Within r²SCAN, Ti4CrMn6Fe (R-3m) is found to have a largest atomic moment of 2.58 μB, a magnetisation of 0.67 T and a size of the spin polarisation at Fermi level of 10 %.
RbCuCrF6 (C2) was studied in r²SCAN+U, where its largest atomic moment equals 2.38 μB, its magnetisation equals 0.00 T and its lead of parallel spins over the best other order equals -13 meV per magnetic atom.
Co3In2Sn (P6/mmm) was studied in GGA-PBEsol (remark: the magnetic order is undecided), where its largest atomic moment equals 0.57 μB, its magnetisation equals 0.19 T, its size of the spin polarisation at Fermi level equals 79 % and its lead of parallel spins over the best other order equals 2 meV per magnetic atom.
Nb4Co5Ni2Ga4 (I-42m) was studied in r²SCAN, where its largest atomic moment equals 1.50 μB, its magnetisation equals 0.38 T, its size of the spin polarisation at Fermi level equals 3 % and its lead of parallel spins over the best other order equals 13 meV per magnetic atom.
Ba4CoTi3O11 (P4/mmm) was studied in r²SCAN, where its largest atomic moment equals 2.45 μB, its magnetisation equals 0.00 T and its lead of parallel spins over the best other order equals -8 meV per magnetic atom.
Within r²SCAN+U, Li3FeCr3O8 (C2/m) (remark: the magnetic order is undecided) is found to have a largest atomic moment of 3.96 μB, a magnetisation of 0.00 T and a lead of parallel spins over the best other order of -34 meV per magnetic atom.
Within r²SCAN, TlBa2CuO5 (P4/mmm) is found to have a largest atomic moment of 0.21 μB, a magnetisation of 0.03 T, a size of the spin polarisation at Fermi level of 71 % and a lead of parallel spins over the best other order of 1 meV per magnetic atom.
Within r²SCAN, potassium chromium disulfide (KCrS2) (Fd-3m) is found to have a largest atomic moment of 2.95 μB and a magnetisation of 0.43 T. When KCrS2 (R-3m) is measured, the ordered moment is 3.04 μB (for Cr, by neutron scattering).
K2WTcO6 (P4/mmm) was studied in HSE, where its largest atomic moment equals 1.50 μB and its magnetisation equals 0.00 T.
Within PBE+U, CsCr2F6 (C2/m) is found to have a largest atomic moment of 3.12 μB, a magnetisation of 0.53 T and a lead of parallel spins over the best other order of 1 meV per magnetic atom.
Within r²SCAN+rVV10, MnGeN2 (Pna21) is found to have a largest atomic moment of 3.84 μB, a magnetisation of 0.00 T and a lead of parallel spins over the best other order of -236 meV per magnetic atom. In experiments on it, the ordered moment is 3.5 μB (for Mn, 298 K).
Within r²SCAN, LiMgMn2S4 (P1) is found to have a largest atomic moment of 3.83 μB, a magnetisation of 0.00 T and a lead of parallel spins over the best other order of -6 meV per magnetic atom.
manganese dioxide (MnO2) (P2/m) was studied in GGA-PBE, where its largest atomic moment equals 2.23 μB, its magnetisation equals 0.00 T and its lead of parallel spins over the best other order equals -87 meV per magnetic atom. Experimentally, MnO2 (rutile, P42/mnm) has an ordered moment of 2.34 μB (for Mn, neutron scattering).
GdRuAl4 (Cmcm) was studied in r²SCAN, where its largest atomic moment equals 7.13 μB, its magnetisation equals 0.00 T, its size of the spin polarisation at Fermi level equals 0.0 % and its lead of parallel spins over the best other order equals -19 meV per magnetic atom.
Within r²SCAN+rVV10, marcasite LiO2 (Pnnm) is found to have a largest atomic moment of 0.26 μB, a magnetisation of 0.00 T and a lead of parallel spins over the best other order of -20 meV per magnetic atom.
Within r²SCAN+U, RbCrHfF7 (Cmc21) (remark: the magnetic order is undecided) is found to have a largest atomic moment of 3.16 μB, a magnetisation of 0.31 T and a lead of parallel spins over the best other order of 0.0 meV per magnetic atom.